Computed values

r²SCAN+D4 gives the (001) surface plane of Hg₂GeTe₄ in I4̄, #82 a surface energy σ of 0.30 J m⁻². r2SCAN predicts that GaMg₂AgS₄ in I4̄2m, #121 (temperature: 900, phases: crystal) has a mean atomic volume of the crystalline phase from first-principles MD at 900 K of 22.64 Å³ per atom. r²SCAN+rVV10 gives SnBeSb₂ in I4̄2d, #122 a calculated density of 5.54 g cm⁻³, a signed distance to the hull of all other phases (positive above) of -18 meV/atom and a cohesive energy of 3.26 eV per atom. r²SCAN+rVV10 predicts that Sn₂Cd₂AsP₃ in C2, #5 has a calculated density of 5.06 g cm⁻³, a signed distance to the hull of all other phases (positive above) of 2 meV/atom and a cohesive energy of 3.08 eV per atom. r²SCAN+U predicts that Ni₇Sr₉O₂₁ in R3̄c, #167 has a modulus of rigidity of 61 GPa and a Young's modulus (Y) of 157 GPa. evGW0 predicts that MoCaSr₂O₆ in P2₁/c, #14 has a computed bandgap energy of 4.60 eV. In the lab, MoCaSr2O6 (P21/c) shows an optical gap of 2.7 eV (at room temperature, from the onset of optical absorption). Eliashberg theory (on r²SCAN's linear response, with PBEsol's spin-orbit correction) gives NbVW2 in Immm a r2SCAN electronic specific heat coefficient γ, including any spin-orbit correction of 11.01 mJ/(mol K²), a r2SCAN superconducting critical temperature from the anisotropic Eliashberg equations with any spin–orbit coupling (SOC) correction applied of 0.7 K, a λ_ep (r2SCAN, with any SOC correction) of 0.43, a T_c (iso. Eliashberg, r2SCAN, incl. any SOC correction) of 0.5 K, a clean-limit λ_L (r2SCAN, SOC-corrected where applicable) of 35 nm and a coherence length ξ of the defect-free superconductor from r2SCAN, with any correction for spin-orbit interaction of 1026 nm. r2SCAN predicts that In₇Mg₂ in C2/m, #12 (spin-orbit: if heavy) has an ω_ln of 6.8 meV, a clean-limit λ_L (r2SCAN, SOC-corrected where applicable) of 34 nm, a coherence length ξ of the defect-free superconductor from r2SCAN, with any correction for spin-orbit interaction of 357 nm, a superconducting gap variation across the Fermi surface (r2SCAN, SOC-corrected where applicable) of 27 % and a λ⟨ω²⟩ (r2SCAN, with any SOC correction) of 70 meV². HSE06 predicts that GaScO₃ in C2/m, #12 has a V/N of 11.8 Å³ per atom. r2SCAN gives AgNiY₄ in F4̄3m, #216 an rms electron velocity at the Fermi level of 1.05 10⁵ m/s, an ω_p,a of 1.00 eV, a plasma frequency ω_p along b of 1.00 eV and a plasma energy along the c direction of 1.00 eV. r²SCAN, from the optical spectrum gives Os₃MnHo₂ in R3̄m, #166 an ω_p,intra of 3.96 eV. r2SCAN gives MnFe3Al4 in P4/mmm a modulus of rigidity of 72 GPa and a Young's modulus (Y) of 181 GPa. r²SCAN+rVV10 gives CdCu₂SiSe₄ in I4̄2m, #121 a bulk modulus K of 71 GPa. r²SCAN+D4, from the Fermi surface predicts that ZrVSi in P4/nmm has a mean free-carrier plasma frequency ω_pl of 3.69 eV. r²SCAN+rVV10 gives In₃Sc₇ in Immm, #71 a bulk modulus K of 71 GPa. DD-r²SCANH with spin-orbit coupling gives corundum-type Ta₂Mg₄O₉ in P3̄c1, #165 a computed bandgap energy of 7.29 eV. PBEsol, with the gap widened to HSE06's gives ScCuBa₂O₄ in P4/mmm, #123 an optical dielectric constant ε_∞ with the gap opened to match HSE06 of 4.2 and a static dielectric constant with the band gap corrected to the HSE06 value of 22.3. isotropic Eliashberg theory in r²SCAN gives Sc₂SbO in Pmmn, #59 an isotropic Eliashberg T_c (r2SCAN) of 0.2 K. r²SCAN+rVV10 gives the (061) surface plane of Fe₅B₂ in Cmmm, #65 a vacuum work function of 4.90 eV. r2SCAN gives Y2Pt3Ge5 in Cmc21 a calculated density of 10.21 g cm⁻³, a signed distance to the hull of all other phases (positive above) of 41 meV/atom, a cohesive energy of 5.27 eV per atom and an electronic DOS g(E_F) of 0.27 per eV per atom. r2SCAN predicts that Hg₈Pu in I4/mmm, #139 has a magnetic moment of 0.00 Bohr magnetons per atom. r2SCAN predicts that MgInF5 in C2/c has a modulus of rigidity of 42 GPa and a Young's modulus (Y) of 109 GPa. HSE06 gives BeZn₃S₄ in I4̄2m, #121 a formation energy per atom of -1.01 eV per atom. r2SCAN gives Pd₂LaGe₂ in I4/mmm, #139 a V/N of 19.5 Å³ per atom.